At the SevenNet-0 (machine-learned potential) level, Mn3S2Te (space group P3m1) (remark: not the ground state) shows a bulk modulus of 55 GPa.
At the DFT (PBE) level, MgSiAs2 (space group No. 33) shows a bulk modulus of 58 GPa.
According to r²SCAN+rVV10, WMoO4 (space group P-6m2) has a bulk modulus of 117 GPa.
According to SevenNet-0 (machine-learned potential), CaV2O6 (space group Fm-3m) has a bulk modulus of 187 GPa. When CaV2O6 (C2/m) is measured, the bulk modulus is 49.1 GPa (powder, high-pressure synchrotron X-ray diffraction).
At the DFT (PBEsol) level, CuIrAl (space group No. 47) shows a bulk modulus of 159 GPa.
At the DFT (PBEsol) level, HfGeSi2O8 (space group C2/m) shows a bulk modulus of 260 GPa.
At the revPBE level, rock salt ZrN (space group No. 225) shows a bulk modulus of 242 GPa. In the lab, it shows a bulk modulus of 249 GPa (cubic rocksalt).
According to DFT (r2SCAN), face-centered cubic Rh has a bulk modulus of 282 GPa. Experiment gives Rh (Fm-3m) a bulk modulus of 269 GPa.
At the DFT (PBE) level, rutile VO2 (space group P42/mnm) shows a bulk modulus of 226 GPa. Experimentally, VO2 (monoclinic M1, P21/c) has a bulk modulus of 194 GPa (single crystal, 300 K, single-crystal XRD equation of state).
At the Stillinger-Weber (force field) level, ordered Zn0.5Hg0.5Se0.25S0.25Te0.5 (space group No. 25) shows a bulk modulus of 63 GPa.
According to PET-OMat-S (machine-learned potential), SnC5Si2 (space group No. 8) has a bulk modulus of 177 GPa.
At the GFN1-xTB (tight binding) level, Ga4P2AsSb (space group R3m) shows a bulk modulus of 62 GPa.